{"compound": "CS2", "space_group": "P4_2/mnm", "system": "P = 1.5 GPa", "method": "HSE06+D3", "remark": "without LO-TO splitting", "top optical phonon [cm⁻¹]": 1549, "measured": "CS2 (Cmce) at ambient pressure: highest zone-centre phonon 1530 cm⁻¹ (ATR infrared)"}
{"compound": "Sb2O5", "space_group": "Pbam", "method": "LAK", "remark": "doubtful: it includes the strain energy of another functional's geometry", "energy of formation [eV per atom]": -1.54, "measured": "Sb2O5 (C2/c): formation enthalpy -971.9 kJ/mol, or -1.439 eV/atom (298 K)"}
{"compound": "Zn7S5SeTe", "space_group": "R3m", "method": "LDA", "remark": "doubtful: it includes the strain energy of another functional's geometry", "energy of formation [eV per atom]": -0.65}
{"compound": "TiVB2", "space_group": "Amm2", "method": "r²SCAN", "density of states within about 0.2 eV of the Fermi level [states/eV per atom]": 0.448, "mean Fermi velocity [10⁵ m/s]": 3.832}
{"compound": "Zr2SrBaO6", "space_group": "Imm2", "system": "-2% [100] uniaxial strain", "method": "GGA-PBEsol", "remark": "doubtful", "hole mass (harmonic mean over directions) [m_e]": 2.402}
{"compound": "GaAgMg2Te3Se", "space_group": "Cm", "system": "50% unlike-species pairs, Cm ordering", "method": "HSE", "density [g/cm³]": 4.669, "mean distance to the nearest neighbour [Å]": 2.590, "lattice constant a [Å]": 12.57, "lattice constant b [Å]": 8.880, "lattice constant c [Å]": 8.769, "β of the conventional cell [°]": 90.48}
{"compound": "Al3Ga5As8", "space_group": "R3m", "system": "12% unlike-species pairs, R3m ordering", "method": "r²SCAN", "energy of formation [eV per atom]": -0.52}
{"compound": "Au4Nb", "space_group": "I4/m", "method": "PET-OMat-S (machine-learned potential)", "elastic constant C44 [GPa]": 47.25, "Poisson's ratio (Hill average)": 0.399, "longitudinal speed of sound in a polycrystal [km/s]": 3.410, "transverse speed of sound in a polycrystal [km/s]": 1.399, "elastic Debye temperature [K]": 180.5}
{"compound": "Cs2H4AsPO8", "space_group": "C2", "method": "r²SCAN", "energy of formation [eV per atom]": -1.75}
{"compound": "NS", "space_group": "P2_1/c", "method": "AK13", "remark": "doubtful", "mean electron mass [electron masses]": 3.44}
{"compound": "Pb2GaAu2", "space_group": "Cmc2_1", "system": "-1.5% [100] uniaxial strain", "method": "GGA-PBEsol", "calculated band gap [eV]": 0.00}
{"compound": "Cu2YSi", "space_group": "Cmcm", "method": "PET-OMAD-S (machine-learned potential)", "bulk modulus [GPa]": 105}
{"compound": "LaKSSe", "space_group": "R3m", "method": "LC-ωPBE", "calculated smallest direct gap [eV]": 8.494}
{"compound": "SbTeBr", "space_group": "P3m1", "system": "lattice fixed to that of SbSeBr", "method": "rev-vdW-DF2", "onset of strong absorption (10 per μm) [eV]": 1.479, "reflectance at 589 nm [%]": 50.28, "refractive index at 589 nm": 5.075, "extinction coefficient at 589 nm": 1.979, "refractive index at 193 nm": 0.882, "extinction coefficient at 193 nm": 1.317}
{"compound": "Ca2Al2S5", "space_group": "P-3m1", "method": "PET-MAD-S 1.6+D3(BJ) (machine-learned potential)", "volume [Å³ per atom]": 22.2}
{"compound": "Pt2Zr2Te3Se5", "space_group": "Pm", "system": "ε = +1.6% along [010], all other strain components zero", "method": "LDA", "density of states within about 0.4 eV of the Fermi level [states/eV per atom]": 0.228}
{"compound": "CsMg3ZnNAs2", "space_group": "Pmm2", "method": "r²SCAN", "volume [Å³ per atom]": 22.3}
{"compound": "CaAuLi3", "space_group": "I4mm", "method": "GGA-PBEsol", "remark": "without LO-TO splitting", "top optical phonon [cm⁻¹]": 357}
{"compound": "AlScGa4Y2N8", "space_group": "Amm2", "system": "ε = -3% along [001], all other strain components zero", "method": "GGA-PBEsol", "calculated band gap [eV]": 1.56}
{"compound": "Mg4SiGe3N8", "space_group": "P-4", "method": "PET-OMAD-S (machine-learned potential)", "energy of formation [eV per atom]": -0.83}
{"compound": "CsGeBiBr6", "space_group": "P312", "method": "HISS", "volume [Å³ per atom]": 42.1}
{"compound": "CuAgCa2S2F2", "space_group": "P-4m2", "method": "optB88-vdW", "volume [Å³ per atom]": 16.2}
{"compound": "AuNa2Rb2Br2Cl", "space_group": "P2/m", "method": "PET-OMat-S (machine-learned potential)", "remark": "without LO-TO splitting", "top optical phonon [cm⁻¹]": 152}
{"compound": "HgSe", "space_group": "P3221", "system": "+2.4% uniaxial strain along [1-100]", "method": "r²SCAN", "volume [Å³ per atom]": 28.2, "measured": "unstrained HgSe (F-43m): volume 28.07 Å³/atom (diffraction)"}
{"compound": "TiHf3Se8", "system": "sheet", "method": "LDA", "electron affinity [eV]": 5.53}
{"compound": "Ga6InP4Sb3", "space_group": "Cm", "system": "+1% [010] uniaxial strain", "method": "GGA-PBEsol", "volume [Å³ per atom]": 24.2}
{"compound": "Al4Nb", "space_group": "I4/m", "method": "PET-MAD-S 1.6 (machine-learned potential)", "volume [Å³ per atom]": 16.0}
{"compound": "Rb2WBr6", "space_group": "Fm-3m", "method": "HSE", "calculated band gap [eV]": 0.00}
{"compound": "Sn9Ge3Si8", "space_group": "C2", "system": "+2% [001] uniaxial strain", "method": "HSE", "calculated band gap [eV]": 0.37}
{"compound": "VMg2O3", "space_group": "Immm", "method": "LAK", "net moment [μB per atom]": 0.00}
{"compound": "Pd4AuSb", "space_group": "R-3m", "method": "PET-MAD-S 1.6 (machine-learned potential)", "volume [Å³ per atom]": 19.1}
{"compound": "FeRuSr2O6", "space_group": "C2/m", "method": "PBEsol+DMFT", "largest lasting moment of a d shell in the paramagnet [μB]": 4.597, "largest instantaneous moment of a d shell [μB]": 4.637}